How well do first-principles methods describe Na4FeO4 (P-1)?

### Volume
| source | value | notes |
|---|---|---|
| experiment | 13.48 Å³/atom | diffraction |
| a learned potential, on a structure that the potential relaxed and DFT didn't, by a learned potential, on a structure that it relaxed and DFT didn't | 13.19 Å³/atom | calculated |